DFT results

According to DFT (PBEsol), γ-TaNO (uniaxial [100] strain of +1.6%) has a distance from O to its farthest first-shell neighbor of 1.972 Å and a mean lateral strain ε_lat of -0.476 %.

At the DFT (PBE) level, MoIr2B4 in Immm shows an average volume per atom of 9.7 A^3/atom.

At the DFT (PBEsol) level, gamma′-Co4N (uniaxial [111] strain of +2.4%) shows a net magnetization of 1.23 Bohr magnetons per atom.

At the DFT (PBEsol) level, hexagonal TiAl in #187 (-0.8% (11-20) biaxial strain) shows an electronic DOS in a window of about ±0.2 eV centered on the Fermi energy of 1.289 states/eV per atom, an average vF of 2.910 10⁵ m/s, an E(ε) − E(0) of 0.623 meV atom⁻¹ and a half-trace of the in-plane stress tensor (compression negative) of -0.791 GPa.

According to r2SCAN meta-GGA, tetragonal In2AsP in #115 (+2.4% (001) biaxial strain) has a theoretical min. direct gap of 0.272 eV.

According to WC, rhombohedral Na2TaNbO6 in #148 has an average volume per atom of 11.9 A^3/atom.

At the HSE06 hybrid DFT level, Al2SeS in P-6m2 shows a theoretical min. direct gap of 3.132 eV.

According to DFT (PBE), orthorhombic WHfO4 in #31 (remark: doubtful: the average over energy may be far from the value at the Fermi level itself, and can even change the other way) has an electronic DOS in a window of about ±0.4 eV centered on the Fermi energy of 0.355 states/eV per atom.

According to SevenNet-l3i5+D3(BJ) (machine-learned potential), monoclinic MgCd2HgS4 in #8 has a formation energy per atom of -0.76 eV atom⁻¹.

At the DFT (PBEsol) level, BaSi2 in Pnma shows an average volume per atom of 28.0 A^3/atom. As measured, it has a volume of 29.03 Å³/atom (diffraction).

According to DFT-LDA, BaGeF4 in P4/nmm has an electron effective mass of 0.68 m_0.

According to GFN1-xTB (tight binding), orthorhombic Sn3Ge3Si4 in #44 (+3.6% (100) biaxial strain) has an E(ε) − E(0) of 22.11 meV atom⁻¹ and a half-trace of the in-plane stress tensor (compression negative) of 3.524 GPa.

At the r2SCAN+rVV10 level, delafossite AuAlO2 in #166 shows an average volume per atom of 11.0 A^3/atom.

According to MACE-MPA-0 (machine-learned potential), rhombohedral AgBiSe2 (uniaxial [11-20] strain of +3.6%) has an E(ε) − E(0) of 4.924 meV atom⁻¹ and a uniaxial stress σ (positive in tension) of 1.744 GPa.

According to optB86b-vdW, β-Ge3N4 in #176 (remark: doubtful: it includes the strain energy of another functional's geometry) has a formation energy per atom of -0.18 eV atom⁻¹. Experimentally, Ge3N4 (phase not stated) has a formation enthalpy of -65.3 kJ/mol (298 K).

At the r2SCAN+D3(BJ) level, tetragonal LiOH in #129 shows a static dielectric constant κ of 6.4.